Simulation summary

Q: What does PBE0@PBE give for the (010) surface of AlTaO4 in Pbcn (16.9 Å film)?
A: The theoretical band-gap energy is 5.95 eV.

Task: estimate the PET-MAD-S 1.6+D3(BJ) (machine-learned potential) result for a neutral vacancy on the gallium sublattice in a sheet of ordered In0.5Ga0.5Se0.5Te0.5 (36-atom supercell, elemental reference states).
Answer: defect formation energy 1.33 eV

Q: What does PBE give for Si5C3 in P3m1?
A: The theoretical band-gap energy is 0.00 eV.

Q: What does MACE-MPA-0 (machine-learned potential) give for Co3Ag in Pm-3m?
A: The ΔEf is 0.38 eV/atom.

Q: What does r²SCAN give for a neutral vacancy on the niobium sublattice in TiNbC2 in R-3m (28-atom supercell, elemental reference states) (remark: doubtful: it includes the strain energy of another functional's geometry)?
A: The defect formation energy is 6.10 eV.

Task: estimate the PET-OMat-S (machine-learned potential) result for phosphorus on the selenium site (site 2 of 5) in Cd3Mg3SSe5 in P3m1 (1 of 20 replaced).
Answer: substitutional energy 1.58 eV

Task: estimate the rev-vdW-DF2 result for a two-dimensional (2D) nanosheet of Ga3Se2S in Cm (2-layer slab) (remark: doubtful).
Answer: electron affinity (EA) 4.43 eV

Q: What does PBE give for hexagonal perovskite RbNiCl3?
A: The elastic stiffness constant C44 is 0.62 GPa, the largest local magnetic moment (spin contribution) is 1.481 Bohr magnetons and the Voigt-Reuss-Hill Poisson ratio ν_VRH is 0.375.
In the lab, it shows an ordered moment of 1.2 μB (for Ni, neutron diffraction).

Q: What does PBE0@PBE give for ordered Sn0.5Ge0.5O2 in Pmn21?
A: The theoretical largest energy gap near the Fermi level is 3.511 eV and the theoretical HOMO-LUMO gap is 3.511 eV.

Q: What does PBE give for ordered AlTa0.5Nb0.5O4 in P2 (remark: doubtful)?
A: The hole conductivity effective mass (directional harmonic mean) is 1.652 m_e.

Task: estimate the r²SCAN result for the (110) surface of NaPb in P4/mmm (11.9 Å film).
Answer: electronic DOS in a window of about ±0.2 eV centered on the Fermi energy 0.384 states/eV per atom

Task: estimate the LDA result for the (001) surface of MoFe2B4 in Immm (12.5 Å film).
Answer: E_vac − EF 4.77 eV

Task: estimate the PBEsol result for the (1 0 0) face of CrB-type NiB (7.2-Å-thick slab).
Answer: mean NN distance 1.889 Å, separation of the film's two opposite outermost atomic planes 6.006 Å and shortest interatomic distance 1.587 Å

Q: What does PBEsol give for the (1 0 0) face of ordered ZnS0.8Te0.2 in I-4m2 (3.9-Å-thick slab) (remark: doubtful: the cells may differ in a second way, such as a distortion that only some of them made, so their differences needn't come from the stated change)?
A: The electron affinity (EA) is 3.21 eV.

Task: estimate the PBE result for BaPbSO5 in Cm (remark: doubtful).
Answer: average nearest-neighbor distance around Ba (CN = 3) 2.681 Å

Q: What does SevenNet-0 (machine-learned potential) give for K2La2Zr3SnO12 in I4mm (remark: doubtful: the cell and its end members may not have kept one structure)?
A: The enthalpy of mixing ΔH_mix from the P4/mmm end members KLaSn2O6 and KLaZr2O6 is -14.89 meV/atom.